Calculated properties

At the r2SCAN+rVV10 level, AgCuBr2 (I-42d, No. 122) shows an E_form of -0.33 eV per atom. At the r2SCAN+D4 level, HfNI (R-3m) shows a crystallographic density Dx of 8.47 g/cc and a ΔE vs. competing phases of 53 meV per atom. According to r2SCAN+rVV10, the (101) surface of Rb2PdBr4 (I4/mmm, No. 139) has a valence band maximum below the vacuum level of 5.75 eV. At the HSE06, with the vacuum from r2SCAN+rVV10 level, the (010) surface of Cu3TaTeSe2S (Cm, No. 8) shows an ionization energy I from DFT-HSE06 of 4.96 eV and an EA (HSE06, most stable surface) of 2.81 eV. At the r2SCAN level, Sc2MgZrAs4 (Cmmm) shows a crystallographic density Dx of 5.07 g/cc, a ΔE vs. competing phases of 26 meV per atom, a cohesion energy of 4.65 eV per atom and a density of states at the Fermi energy of 0.12 per eV per atom. At the r2SCAN+rVV10 level, vacancy-ordered double perovskite Cs2PtI6 shows a cell volume per atom of 40.4 Å3/atom. Experiment gives Cs2PtI6 (Fm-3m) a volume of 38.59 Å³/atom (diffraction). According to PBE, the (001) surface of BaLa3Sn2 (P4/nmm) has a work function φ of 1.77 eV. According to the learned potential PET-MAD (on structures that it relaxed and DFT didn't), KNa2AlH6 (R3, No. 146) (ion: Na, by: vacancy) has a vacancy-mediated Na migration barrier (MLIP) of 0.36 eV and a MLIP migration energy for three-dimensional vacancy-mediated Na diffusion of 0.36 eV. According to r2SCAN, ScAlTeO6 (P312) has a crystallographic density Dx of 5.04 g/cc, a ΔE vs. competing phases of 24 meV per atom and a cohesion energy of 5.51 eV per atom. According to r2SCAN, Ba2H3I (P-3m1, No. 164) has a crystallographic density Dx of 4.71 g/cc, a ΔE vs. competing phases of -13 meV per atom and a cohesion energy of 3.11 eV per atom. At the PBEsol level, a 6-µm-thick 3C-BN drift layer with a doping concentration of 1 × 10¹⁶ cm⁻³ shows a formation enthalpy from the binaries of 0.0 meV per atom. According to r2SCAN, Be5CN2 (I-4m2, No. 119) has a cell volume per atom of 6.8 Å3/atom. At the r2SCAN level, BaCuN (P4_2/mmc, No. 131) shows a magnetization M of 0.00 μB per atom. According to VASP (PBE+U), the barium–oxygen pair in a film of Ga20In16N36 that is 20 nm thick has an energy of the defect level above the VB edge of 0.5839 eV, an activation energy for electron capture of 0.409 eV and a base-10 logarithm of the internal quantum efficiency at 10 A·cm⁻² of 1.91 %. According to r2SCAN+rVV10, Li3YI6 (P31m) has a cell volume per atom of 36.2 Å3/atom. At the PBE level, the (211) surface of Ca2Ir (I4/mcm) shows a surface energy of 0.71 J/m².